Compound	Symmetry	System	Method	Calculated lowest direct band-gap energy E_dir [eV]	observed
tetragonal Ag2InGaS4 (silver indium gallium sulfide)	I-4	uniaxial strain ε = -2.4% along [001]	PBE+D3(BJ)	0.666	-
In3AlSb2P2	Amm2	-	r2SCANh	0.674	-
orthorhombic Ge	Cmcm	-	GGA-PBE	0.269	-
rhombohedral HgZnSSe	R3m	-	r²SCAN	0.613	-
monoclinic Li2TiO3 (lithium titanium oxide)	C2/c	-0.8% isotropic strain within the (001) plane	optB88-vdW	2.476	-
cubic GaAl3N4 (gallium aluminum nitride)	P-43m	-	HSE	4.643	Al0.75Ga0.25N (alloy, wurtzite, P63mc): band gap 5.25 eV (film, 300 K, deep-UV photoluminescence)
orthorhombic LiCaN (lithium calcium nitride)	Pnma	+2% isotropic strain within the (001) plane	GW (G0W0@PBE)	2.009	-
anti-CdCl2-type Cs2O	R-3m	at 1.5 GPa	PBE0	3.931	Cs2O (R-3m) at ambient pressure: smallest direct gap 2.2 eV (powder, 4.2 K, optical absorption)